Calculated properties

PET-OMat-S (machine-learned potential) gives B2NP in Pmc21 (remark: without LO-TO splitting) a highest optical phonon frequency at Γ of 924 cm^-1.
PET-OMat-S (machine-learned potential) gives AlRhRuTa in P4mm (remark: without LO-TO splitting) a highest optical phonon frequency at Γ of 331 cm^-1.
PET-OMAD-S (machine-learned potential) gives CSi7 in P-4m2 (remark: without LO-TO splitting) a highest optical phonon frequency at Γ of 587 cm^-1.
r2SCAN gives AlB2-type zirconium diboride ((11-20)-plane biaxial strain: -2.4%) (remark: without LO-TO splitting) a highest optical phonon frequency at Γ of 846 cm^-1.
Measurements on BaMoO4 (I41/a) at ambient pressure find a highest zone-centre phonon of 892 cm⁻¹ (spontaneous Raman). PBEsol predicts that tetragonal barium molybdate (at p = 6 GPa) (remark: without LO-TO splitting) has a highest optical phonon frequency at Γ of 903 cm^-1.
PBEsol gives In2BP2As in I-4m2 (remark: without LO-TO splitting) a highest optical phonon frequency at Γ of 577 cm^-1.
PBEsol predicts that MgAgAs-type SnAuLu (remark: without LO-TO splitting) has a highest optical phonon frequency at Γ of 143 cm^-1.
PBEsol predicts that AlNbWC in P-6m2 (remark: without LO-TO splitting) has a highest optical phonon frequency at Γ of 672 cm^-1.
PET-OMat-S (machine-learned potential) predicts that Sc3InB in Pm-3m (on the lattice of Sc3InN) (remark: without LO-TO splitting) has a highest optical phonon frequency at Γ of 505 cm^-1.
SevenNet-l3i5 (machine-learned potential) predicts that CuAlTe2 in R-3m (remark: without LO-TO splitting) has a highest optical phonon frequency at Γ of 262 cm^-1.
PBEsol predicts that rorisite (CaFCl) in P4/nmm (remark: without LO-TO splitting) has a highest optical phonon frequency at Γ of 339 cm^-1.
PBEsol gives AlB<sub>2</sub>N<sub>2</sub>P in P3m1 ((0001)-plane biaxial strain: +0.75%) (remark: without LO-TO splitting) a highest optical phonon frequency at Γ of 1040 cm^-1.
PET-OMAD-S (machine-learned potential) predicts that Ti<sub>2</sub>MoN<sub>3</sub> in I4/mmm (remark: without LO-TO splitting) has a highest optical phonon frequency at Γ of 587 cm^-1.
MACE-MPA-0 (machine-learned potential) gives MoSi2-type PdTi<sub>2</sub> in I4/mmm ((001)-plane biaxial strain: +0.75%) (remark: without LO-TO splitting) a highest optical phonon frequency at Γ of 319 cm^-1.
When Mg2Si (Fm-3m) is measured, the highest zone-centre phonon is 267 cm⁻¹ (at 300 K). r2SCAN gives beta-magnesium silicide (remark: without LO-TO splitting) a highest optical phonon frequency at Γ of 286 cm^-1.
PBEsol predicts that alpha-tantalum hemicarbide in P-3m1 (remark: without LO-TO splitting) has a highest optical phonon frequency at Γ of 666 cm^-1.
PBEsol predicts that ZnHgCaTe<sub>3</sub> in P3m1 (remark: without LO-TO splitting) has a highest optical phonon frequency at Γ of 218 cm^-1.
r2SCAN predicts that AlTaWTi in F-43m (fixed TiWMoAl cell) (remark: without LO-TO splitting) has a highest optical phonon frequency at Γ of 347 cm^-1.
PET-OMat-S (machine-learned potential) predicts that CsCl-type AlIr ((001)-plane biaxial strain: -1.5%) (remark: without LO-TO splitting) has a highest optical phonon frequency at Γ of 289 cm^-1.
PBEsol gives TiMoN2 in Imm2 (remark: without LO-TO splitting) a highest optical phonon frequency at Γ of 632 cm^-1.
PET-OMAD-S (machine-learned potential) predicts that PtAgW<sub>2</sub> in Pmm2 (remark: without LO-TO splitting) has a highest optical phonon frequency at Γ of 210 cm^-1.
As measured, ZnO (P63mc) has a highest zone-centre phonon of 552 cm⁻¹ (the silent B1 mode, at 10 K, by inelastic neutron scattering, on a single crystal). PBEsol gives B1 zinc oxide (at p = 12 GPa) (remark: without LO-TO splitting) a highest optical phonon frequency at Γ of 293 cm^-1.
As measured, Sn (diamond cubic (alpha-Sn), Fd-3m) has a highest zone-centre phonon of 198 cm⁻¹ (film, 300 K, Raman spectroscopy). PBEsol predicts that α-Sn in Fd-3m (remark: without LO-TO splitting) has a highest optical phonon frequency at Γ of 183 cm^-1.
PBEsol gives ordered Ga<sub>0.5</sub>Al<sub>0.5</sub>N in Pmc2<sub>1</sub> (remark: without LO-TO splitting) a highest optical phonon frequency at Γ of 713 cm^-1.